{"formula": "CsRbPtCl6", "sg": "F-43m", "case": "at 4 GPa", "xc": "GGA-PBEsol", "lowest optical phonon at the zone centre (negative if imaginary) [cm⁻¹]": 68.47}
{"formula": "SnTiO2S", "sg": "Pmm2", "case": "at 5 GPa", "xc": "PET-MAD-S 1.6 (machine-learned potential)", "volume [Å³/atom]": 14.7}
{"formula": "Ni20B6Sn3", "sg": "Fm-3m", "case": "uniaxial [111] strain of +3%", "xc": "GGA-PBEsol", "largest spin moment on one atom [μB]": 0.000}
{"formula": "cubic disodium tungstate", "xc": "SevenNet-l3i5 (machine-learned potential)", "volume [Å³/atom]": 14.3, "observed": "volume = 13.59 Å³/atom (298 K, diffraction)"}